Computed values

## AgAlPt3O8 [R3m]
DFT (PBE) results
remark: doubtful
hole mass (harmonic mean over directions): 6.438 m_e

## rock-salt niobium carbide, under 10 GPa pressure
PET-OMat-S (machine-learned potential) results
volume: 11.1 Å³ per atom
measured: NbC (Fm-3m) at ambient pressure: volume 11.16 Å³/atom (diffraction)

## Ba2ZrTiO6 [P4/mmm]
GW (G0W0@PBE) results
theoretical band gap: 3.09 eV
measured: Ba2ZrTiO6 (alloy, Pm-3m): band gap 3.3 eV (diffuse reflectance)

## hcp magnesium, under 2 GPa pressure
SCAN results
remark: without LO-TO splitting
highest zone-center phonon: 273 cm⁻¹
measured: Mg (hcp, P63/mmc) at ambient pressure: highest zone-centre phonon 7.23 THz (290 K, Γ3+ mode, from force-constant fit to measured phonon data)

## ScInGaN3 [Imm2]
PBEsol0 results
theoretical band gap: 2.75 eV

## β1-trinickel silicide
DFT (r2SCAN) results
remark: doubtful
density of states within about 0.2 eV of the Fermi level: 0.484 states/eV per atom

## h-boron nitride [P63/mmc], ε_biax = +1.5% in the (0001) plane
GFN1-xTB (tight binding) results
lowest optical phonon at the zone centre (negative if imaginary): 20.28 cm⁻¹

## Na2LaNdO4 [I-4m2], uniaxial strain ∥ [110]: +1%
DFT (PBEsol) results
volume: 15.5 Å³ per atom

## cubic perovskite CsCdBr3 [Pm-3m], on the lattice of CsGeBr3
DFT (r2SCAN) results
electron effective mass: 0.19 electron masses

## zinc-blende Si0.5Ge0.5 [F-43m], +3.38% shear deformation between [110] and [001]
DFT (PBEsol) results
lowest optical phonon at the zone centre (negative if imaginary): 400.3 cm⁻¹

## SnP [P63/mmc], started as wurtzite
DFT-LDA results
mean Fermi velocity: 6.547 10⁵ m/s

## TiB [Pnma], +2% biaxial strain in the (001) plane
DFT (r2SCAN) results
density of states within about 0.2 eV of the Fermi level: 0.464 states/eV per atom

## orthorhombic dicalcium silicide, uniaxial strain ∥ [010]: -1%
SevenNet-0+D3(BJ) (machine-learned potential) results
energy relative to the unstrained cell: 0.258 meV/atom
uniaxial stress, positive in tension: -0.315 GPa

## K2OsH5Br [I4mm]
RPBE results
remark: not the ground state; doubtful
electron effective mass: 3.00 electron masses

## W4CoAg [R-3m]
DFT-LDA results
density of states within about 0.2 eV of the Fermi level: 1.026 states/eV per atom
largest spin moment on one atom: 0.000 μB

## LiMn4O8 [R-3m]
DFT (PBEsol) results
remark: doubtful
density of states within about 0.4 eV of the Fermi level: 0.308 states/eV per atom
spin polarisation near the Fermi level: -99.21 %

## In4NPAs2 [R3m]
DFT (PBEsol) results
density of states within about 0.2 eV of the Fermi level: 0.094 states/eV per atom

## Cu2KSe2 [I4/mmm]
DFT (PBEsol) results
volume: 20.8 Å³ per atom
measured: Cu2KSe2 (Fmmm): volume 21.91 Å³/atom (diffraction)

## InTe (indium monotelluride) [P63/mmc]
DFT-LDA results
theoretical smallest direct gap: 0.241 eV
measured: InTe (P63/mmc): band gap 1.8 eV (film, 2 layers, scanning tunnelling spectroscopy)

## Ti2Si3C5 [P3m1], uniaxial strain ∥ [0001]: -1%
DFT (PBE) results
remark: doubtful
hole mass (harmonic mean over directions): 2.186 m_e

## AlPb2TaO6 [Pmm2], on the lattice of ScPb2TaO6
DFT (PBE) results
electron effective mass: 0.39 electron masses

## ScLuO3 [P3m1], ε_biax = +3.6% in the (0001) plane
DFT (PBE) results
lattice constant a: 3.610 Å
lattice constant c: 5.483 Å
density: 7.191 g/cm³
mean distance to the nearest neighbour: 2.175 Å
shortest distance from Sc to its first shell of neighbours: 2.061 Å
longest distance from Sc to its first shell of neighbours: 2.123 Å

## TiMoCoNi [F-43m]
PET-OMat-S (machine-learned potential) results
remark: without LO-TO splitting
highest zone-center phonon: 234 cm⁻¹

## FeB-type zirconium monosilicide, ε_biax = -3% in the (001) plane
DFT (r2SCAN) results
density of states within about 0.2 eV of the Fermi level: 0.273 states/eV per atom
energy relative to the unstrained cell: 34.46 meV/atom
mean in-plane stress, positive in tension: -11.02 GPa

## Bi2TiCoO6 [Fm-3m]
DFT (PBEsol) results
volume: 11.2 Å³ per atom

## CrMoCN [P3m1], ε_biax = +1% in the (0001) plane
DFT (PBEsol) results
volume: 11.0 Å³ per atom

## ordered AlAs0.25P0.75 [P-43m], ε_biax = -0.75% in the (111) plane
DFT (PBEsol) results
theoretical smallest direct gap: 1.095 eV

## CoPt3Si4 [Pm]
DFT (r2SCAN) results
volume: 14.1 Å³ per atom

## TiW [Cmmm], -3% biaxial strain in the (001) plane, other dimensions held
MACE-MPA-0 (machine-learned potential) results
energy relative to the unstrained cell: 46.54 meV/atom
mean in-plane stress, positive in tension: -17.10 GPa

## ordered HgSe0.5Te0.5 [P-4m2]
DFT (PBE) results
density: 7.503 g/cm³
mean distance to the nearest neighbour: 2.768 Å
lattice constant a: 4.570 Å
lattice constant c: 6.440 Å
mean distance from the Hg site to its 4 nearest neighbours: 2.796 Å

## rock-salt indium nitride, with the lattice vectors of ScN
DFT (PBE) results
Poisson's ratio (Hill average): 0.293
longitudinal speed of sound in a polycrystal: 7.199 km/s
transverse speed of sound in a polycrystal: 3.893 km/s
elastic Debye temperature: 573.2 K
measured: unstrained InN (wurtzite, P63mc): Debye temperature 660 K (calorimetric, calorimetry)

## PdNi [P-3m1]
DFT (PBE) results
density of states within about 0.2 eV of the Fermi level: 1.987 states/eV per atom
mean Fermi velocity: 1.962 10⁵ m/s
spin polarisation near the Fermi level: -75.13 %
shear modulus (Hill average): 50.27 GPa
Young's modulus (Hill average): 137.5 GPa
elastic constant C11: 248.9 GPa